Calculated properties

formula, space group, case, measured, method, remark, result
In5Sn3, P4/mmm, -, -, GAM, -, density of states within about 0.4 eV of the Fermi energy 0.481 states/eV per atom
Cd3S2Se(010) surface, "Cc, No. 9", 3.6 Å slab, -, HSE06, -, computed electronic band gap 2.9 eV
In5Ga2As7, "R3m, No. 160", "neutral Va_Ga defect (site 2 of 2), 42-atom host supercell, chemical potentials taken from the elemental phases", -, HSE06, doubtful: it includes the strain energy of another functional's geometry, energy of formation 4.2 eV
In3GaSe2S2, "Pm, No. 6", "sheet, N = 2 layers", -, SevenNet-0+D3(BJ) (machine-learned potential), -, cleavage energy Ecl 0.3 J/m²
Fe3Ge, "Fm-3m, No. 225", -, "Fe3Ge (Fm-3m): a = 5.77 Å (nanostructure, HAADF-STEM)", PBEsol, -, cell length a 5.635 Å; ρ_calc 8.918 g/cm3; nearest-neighbor distance averaged over all atoms 2.440 Å; average bond length from Ge to its 8 closest atoms 2.440 Å
CrCo3, "P4/mmm, No. 123", "Zn_Co defect (next to 8 Co and 4 Cr), 1 in every 24 substituted", -, PBEsol, -, density of states within about 0.4 eV of the Fermi energy 1.327 states/eV per atom; electron spin polarization in an energy window around EF -20.22 %; total magnetization of the cell 24.19 μB; max. atomic spin moment ms 1.537 μB
CaRu2Ga3, "Cmcm, No. 63", -, -, LDA, -, density of states within about 0.4 eV of the Fermi energy 0.572 states/eV per atom
WRu2Ni2, "Fmm2, No. 42", -, -, HSE06, -, density of states within about 0.4 eV of the Fermi energy 0.828 states/eV per atom
MgInGaTe4, I-4, -, -, HSE06, -, computed largest energy gap near the Fermi level 2.146 eV; computed energy separation between the highest filled and lowest empty states 2.146 eV
orthorhombic CsO4I, Pnma, "(001) surface, 14.4 Å film", -, PBEsol, -, specific surface energy 0.1 J/m²
Ga6P2As3Sb, "Cm, No. 8", -, -, MACE-MPA-0 (machine-learned potential), -, atomic volume 24 Å3/atom
Y2NiGe3, P6/mmm, -, -, PBEsol, -, density of states within about 0.4 eV of the Fermi energy 0.382 states/eV per atom
PtPd2Ag3, "P-3m1, No. 164", -, -, PBEsol, -, incompressibility 168 GPa
CBTSe (BaCu2SnSe4), "Ama2, No. 40", "Ga_Sn defect, 1 in every 4 substituted", -, vdW-DF2, doubtful: it includes the strain energy of another functional's geometry, ΔE_sub -0.5 eV
Ba2PoMnO6, Fm-3m, "(110) surface, 8.7 Å film", -, r2SCAN, not the ground state, nearest-neighbor distance averaged over all atoms 2.090 Å; slab thickness d between the centres of the outermost atoms 8.194 Å; shortest nearest-neighbor distance 1.709 Å
Cr4N, "Fdd2, No. 43", -, -, LDA, doubtful: it includes the strain energy of another functional's geometry, formation energy per atom -0.3 eV atom⁻¹
ordered AlSb0.5P0.5, "I-42d, No. 122", -, -, mBEEF, -, computed electronic band gap 1.2 eV
CdZn2SSe2(100) surface, "I-4m2, No. 119", 10.0 Å slab, -, LDA, doubtful: it includes the strain energy of another functional's geometry, specific surface energy 0.6 J/m²
YO2, C2/m, "(010) surface, 3.7 Å film", -, HSE06, -, computed Eg^dir 4.153 eV
Ta2S3, "P6322, No. 182", "Nb_Ta defect (site 1 of 3), 1 in every 24 substituted", -, HSE06, doubtful: it includes the strain energy of another functional's geometry, ΔE_sub -0.2 eV
Li2NbF6, "P-31m, No. 162", -, -, SOGGA, doubtful: it includes the strain energy of another functional's geometry, formation energy per atom -2.9 eV atom⁻¹
In5AlP2As4, P3m1, "neutral P vacancy (next to 4 In), 48-atom cell", -, DD-r²SCANH, doubtful, total magnetization of the cell 0.500 μB; max. atomic spin moment ms 0.055 μB
Sc4Ge2O, I4/mmm, -, -, r2SCAN, -, density of states within about 0.2 eV of the Fermi energy 1.017 states/eV per atom
TiPd12Sn3, "P4/mmm, No. 123", "Ga_Sn defect (site 2 of 2), 1 in every 6 substituted", -, SOGGA, -, ΔE_sub 0.2 eV